{"compound": "ZnGeAsP", "space_group": "I212121", "method": "HSE06", "calculated bandgap [eV]": 1.65}
{"compound": "ordered CaTe0.75S0.25", "space_group": "P-43m", "method": "HSE06", "calculated bandgap [eV]": 3.17}
{"compound": "Y2Ag2Zn", "space_group": "Immm", "method": "r2SCAN+rVV10", "calculated bandgap [eV]": 0.00}
{"compound": "Ba3ZnO4", "space_group": "R-3c", "method": "an optimally tuned hybrid with spin-orbit coupling", "calculated bandgap [eV]": 4.10}
{"compound": "stannite Cu2ZnSiTe4", "space_group": "I-42m", "experimental value": "band gap = 1.47 eV (tetragonal)", "method": "HSEsol", "calculated bandgap [eV]": 1.08}
{"compound": "CuCdF4", "space_group": "I4/mcm", "method": "HSE06", "calculated bandgap [eV]": 5.15}
{"compound": "MgGa2O4 (magnesium gallium oxide)", "space_group": "P21/c", "method": "HSE06", "calculated bandgap [eV]": 4.46}
{"compound": "GdBiV2O8", "space_group": "I-4m2", "experimental value": "GdBiV2O8 (alloy, I41/amd): band gap = 2.6 eV (diffuse reflectance)", "method": "r2SCAN+U", "calculated bandgap [eV]": 3.14}
{"compound": "wurtzite BP", "space_group": "P63mc", "experimental value": "BP (zinc blende, F-43m): band gap = 2.0 eV", "method": "HSE06", "calculated bandgap [eV]": 1.68}
{"compound": "Lu2Co3Al", "space_group": "R-3m", "method": "r2SCAN", "calculated bandgap [eV]": 0.00}
{"compound": "TaMo4", "space_group": "I4/m", "method": "r2SCAN", "calculated bandgap [eV]": 0.00}
{"compound": "Ag2HgSnTe2Se2", "space_group": "P1", "method": "HSE06+D3", "calculated bandgap [eV]": 0.62}